Calculated properties

Mg2HgZnS4 (space group R3m)
functional: DD-PBE0
calculated direct gap Eg,dir: 2.446 eV

ZrNbB₄ (space group No. 71)
functional: DFT (PBEsol)
longitudinal sound velocity vl (polycrystalline): 9.430 km s⁻¹
vt (polycrystal): 5.948 km s⁻¹
θD from elastic constants: 918.5 K

BaSrMo2O8 (space group Pm), -0.8% biaxial strain in the (100) plane
functional: HSE06 hybrid DFT
calculated Eg: 5.7 eV
measured: BaSrMo2O8 (alloy, I41/a): band gap = 4.71 eV (nanostructure, UV-visible absorption)

TiPd2In (space group Fm-3m)
functional: DFT (PBEsol)
formation enthalpy: -0.6 eV atom⁻¹

Fe₂InB₂ (space group No. 65)
functional: DFT (PBEsol)
remark: not the ground state
formation enthalpy: -0.2 eV atom⁻¹

ZrNbBi (space group I4/mmm)
functional: DFT (PBEsol)
near-Fermi-level density of states (DOS, window half-width ≈ 0.2 eV): 0.582 states/eV per atom
Hill shear modulus: 25.42 GPa
Hill-averaged Young's modulus: 71.14 GPa
c11: 124.9 GPa
c12: 119.5 GPa
c13: 87.14 GPa

W₃GeSi₂ (space group No. 123)
functional: DFT (PBEsol)
lowest zone-center optical phonon frequency (negative if imaginary): 39.43 cm^-1

Rb₂MgICl₃ (space group No. 71)
functional: DFT-LDA
average volume per atom: 32 Å^3/atom

MgHg₃SeTe₃ (space group No. 8)
functional: r2SCAN meta-GGA
formation enthalpy: -0.4 eV atom⁻¹

Sc₂GeN (space group No. 194)
functional: DFT (PBEsol)
lattice parameter along the a axis: 3.201 Å
cell length c: 13.51 Å
crystallographic density Dx: 4.892 g cm⁻³
average nearest-neighbour interatomic distance: 2.368 Å

BaPtAu₄ (space group No. 65), at p = 2 GPa
functional: HSE06 hybrid DFT
remark: without LO-TO splitting
highest optical phonon frequency at Γ: 175 cm^-1

Cu₂GaBTe₂Se₂ (space group No. 5)
functional: DFT (PBEsol)
remark: doubtful
εs: 14

PbSiP₂ (space group No. 122)
functional: LAK
remark: doubtful: it includes the strain energy of another functional's geometry
formation enthalpy: 0.0 eV atom⁻¹

Mn2N (space group P63/mmc), at 4 GPa
functional: DFT-LDA
average volume per atom: 8 Å^3/atom

Mo₂Ge₃ (space group No. 139)
functional: optPBE-vdW
formation enthalpy: 0.1 eV atom⁻¹

MoTa2W3 (space group P4/mmm)
functional: HSE06 hybrid DFT
remark: doubtful: it includes the strain energy of another functional's geometry
formation enthalpy: -0.1 eV atom⁻¹